First-principles data

La2PI2 (No. 164); r²SCAN; plasma energy ħω_p (r2SCAN) 2.59 eV; r2SCAN resistivity of a square wire of width 8 nm at room temperature 55.1 micro-ohm cm; phonon-limited resistivity at 77 K from the Ziman formula (r2SCAN) 10.04 micro-ohm cm; phonon-limited temperature coefficient of resistivity α (r2SCAN, 300 K) 0.35 % per K; τ_Drude (300 K, r2SCAN) 13.3 fs; resistivity anisotropy ρ_max/ρ_min 70.81
CuAl2-type AgIn2; r²SCAN; plasma energy ħω_p (r2SCAN) 8.18 eV; r2SCAN resistivity of a square wire of width 8 nm at room temperature 24.9 micro-ohm cm; phonon-limited resistivity at 77 K from the Ziman formula (r2SCAN) 3.01 micro-ohm cm; phonon-limited temperature coefficient of resistivity α (r2SCAN, 300 K) 0.339 % per K; τ_Drude (300 K, r2SCAN) 5.6 fs; resistivity anisotropy ρ_max/ρ_min 1.12
La2Al2I (No. 194); r²SCAN; plasma energy ħω_p (r2SCAN) 2.87 eV; r2SCAN resistivity of a square wire of width 8 nm at room temperature 40.3 micro-ohm cm; phonon-limited resistivity at 77 K from the Ziman formula (r2SCAN) 6.01 micro-ohm cm; phonon-limited temperature coefficient of resistivity α (r2SCAN, 300 K) 0.356 % per K; τ_Drude (300 K, r2SCAN) 18.0 fs; maximum-to-minimum directional resistivity ratio from the r²SCAN functional 10.16
BiThTe (No. 129); r²SCAN; plasma energy ħω_p (r2SCAN) 4.24 eV; r2SCAN resistivity of a square wire of width 8 nm at room temperature 36.7 micro-ohm cm; phonon-limited resistivity at 77 K from the Ziman formula (r2SCAN) 5.01 micro-ohm cm; phonon-limited temperature coefficient of resistivity α (r2SCAN, 300 K) 0.34 % per K; τ_Drude (300 K, r2SCAN) 11.8 fs; resistivity anisotropy ρ_max/ρ_min 16.57
CaRu2As2 (No. 139); r²SCAN; plasma energy ħω_p (r2SCAN) 3.82 eV; r2SCAN resistivity of a square wire of width 8 nm at room temperature 31.6 micro-ohm cm; phonon-limited resistivity at 77 K from the Ziman formula (r2SCAN) 3.82 micro-ohm cm; phonon-limited temperature coefficient of resistivity α (r2SCAN, 300 K) 0.36 % per K; electron mean free time in the Drude model at room temperature 15.0 fs; maximum-to-minimum directional resistivity ratio from the r²SCAN functional 1.76
shandite-type Pd3Tl2S2; r²SCAN; plasma energy ħω_p (r2SCAN) 2.87 eV; r2SCAN resistivity of a square wire of width 8 nm at room temperature 100.3 micro-ohm cm; phonon-limited resistivity at 77 K from the Ziman formula (r2SCAN) 14.24 micro-ohm cm; phonon-limited temperature coefficient of resistivity α (r2SCAN, 300 K) 0.35 % per K; electron mean free time in the Drude model at room temperature 8.6 fs; maximum-to-minimum directional resistivity ratio from the r²SCAN functional 1.06
δ-YH2 (Fm-3m); r²SCAN; plasma energy ħω_p (r2SCAN) 4.75 eV; r2SCAN resistivity of a square wire of width 8 nm at room temperature 26.8 micro-ohm cm; phonon-limited resistivity at 77 K from the Ziman formula (r2SCAN) 2.08 micro-ohm cm; phonon-limited temperature coefficient of resistivity α (r2SCAN, 300 K) 0.41 % per K; electron mean free time in the Drude model at room temperature 13.6 fs; maximum-to-minimum directional resistivity ratio from the r²SCAN functional 1; vs measured: YH2 (Fm-3m): plasma energy = 4.45 eV (film, ellipsometry)
Y2AlH2 (No. 139); r²SCAN; plasma energy ħω_p (r2SCAN) 3.84 eV; r2SCAN resistivity of a square wire of width 8 nm at room temperature 34.6 micro-ohm cm; phonon-limited resistivity at 77 K from the Ziman formula (r2SCAN) 3.01 micro-ohm cm; phonon-limited temperature coefficient of resistivity α (r2SCAN, 300 K) 0.386 % per K; electron mean free time in the Drude model at room temperature 17.0 fs; maximum-to-minimum directional resistivity ratio from the r²SCAN functional 1.47
Li2PdAg2 (I4/mmm); r²SCAN; plasma energy ħω_p (r2SCAN) 7.37 eV; r2SCAN resistivity of a square wire of width 8 nm at room temperature 13.5 micro-ohm cm; phonon-limited resistivity at 77 K from the Ziman formula (r2SCAN) 0.92 micro-ohm cm; phonon-limited temperature coefficient of resistivity α (r2SCAN, 300 K) 0.366 % per K; τ_Drude (300 K, r2SCAN) 18.4 fs; maximum-to-minimum directional resistivity ratio from the r²SCAN functional 1.11
Hf4GaAlC2 (No. 187); r²SCAN; plasma energy ħω_p (r2SCAN) 4.24 eV; r2SCAN resistivity of a square wire of width 8 nm at room temperature 23.5 micro-ohm cm; phonon-limited resistivity at 77 K from the Ziman formula (r2SCAN) 2.87 micro-ohm cm; phonon-limited temperature coefficient of resistivity α (r2SCAN, 300 K) 0.38 % per K; τ_Drude (300 K, r2SCAN) 14.9 fs; maximum-to-minimum directional resistivity ratio from the r²SCAN functional 4.87
ThCd3 (No. 194); r²SCAN; plasma energy ħω_p (r2SCAN) 3.57 eV; r2SCAN resistivity of a square wire of width 8 nm at room temperature 62.5 micro-ohm cm; phonon-limited resistivity at 77 K from the Ziman formula (r2SCAN) 9.41 micro-ohm cm; phonon-limited temperature coefficient of resistivity α (r2SCAN, 300 K) 0.34 % per K; electron mean free time in the Drude model at room temperature 9.4 fs; maximum-to-minimum directional resistivity ratio from the r²SCAN functional 1.1
NbMoH4 (No. 123); r²SCAN; plasma energy ħω_p (r2SCAN) 5.48 eV; r2SCAN resistivity of a square wire of width 8 nm at room temperature 27.9 micro-ohm cm; phonon-limited resistivity at 77 K from the Ziman formula (r2SCAN) 2.89 micro-ohm cm; phonon-limited temperature coefficient of resistivity α (r2SCAN, 300 K) 0.38 % per K; τ_Drude (300 K, r2SCAN) 8.4 fs; resistivity anisotropy ρ_max/ρ_min 1.31